Simulation summary

Compound & Space group & measured & Functional & Volume [A^3/atom] \\
\hline
tetragonal TaIr4Al3 & P4/mmm & - & r2SCAN meta-GGA & 14 \\
α-Al4SiC4 & - & volume 11.20 Å³/atom (298 K, diffraction) & r2SCAN meta-GGA & 11 \\
monoclinic Ag2SiS3 & P2_1/c & - & r2SCAN meta-GGA & 21 \\
rhombohedral Na9ScMo6O24 & R-3 & volume 15.60 Å³/atom (295 K, diffraction) & r2SCAN meta-GGA & 15 \\